GGA-PBEsol gives Hg2AsI(11-20) (space group R3m) (6.8 Å thin film) an ionization potential (IP) of 5.53 eV. HSE gives the (010) surface of orthorhombic CsPbBr3 (space group Pnma) (9.1 Å film) an ionization potential (IP) of 6.53 eV. As measured, CsPbBr3 (perovskite, Pnma) has an ionisation energy of 5.5 eV (film, ultraviolet photoelectron spectroscopy). GGA-PBE predicts that a sheet of Hf4S4TeSe3 has an ionization potential (IP) of 5.46 eV. GGA-PBE predicts that Li2CrO3(001) (space group C2/c) (4.7 Å thin film) has an ionization potential (IP) of 3.43 eV. GGA-PBE predicts that the (11-20) surface of InGaBi2 (space group P3m1) (9.2 Å film) has an ionization potential (IP) of 4.13 eV. r²SCAN+D4 predicts that the (100) surface of cotunnite-type CaH2 (space group Pnma) (8.9 Å film) has an ionization potential (IP) of 5.74 eV. GGA-PBE gives the (11-20) surface of InAlPAs (space group P3m1) (4.1 Å film) an ionization potential (IP) of 5.62 eV. HSE06+D3(BJ) predicts that a sheet of Sb2Te2S has an ionization potential (IP) of 5.25 eV. GGA-PBEsol predicts that the (101) surface of rutile GeO2 (space group P42/mnm) (4.8 Å film) has an ionization potential (IP) of 8.25 eV. GGA-PBE gives Pb2ZrTiO6(010) (space group Amm2) (4.0 Å thin film) an ionization potential (IP) of 4.92 eV. r²SCAN predicts that a sheet of Zr8N8Cl6IBr (remark: doubtful) has an ionization potential (IP) of 6.83 eV. GGA-PBEsol gives TiGe2O6(001) (space group C2/c) (10.5 Å thin film) (remark: doubtful: the result may have an error that comes from the set-up or the analysis) an ionization potential (IP) of 7.37 eV.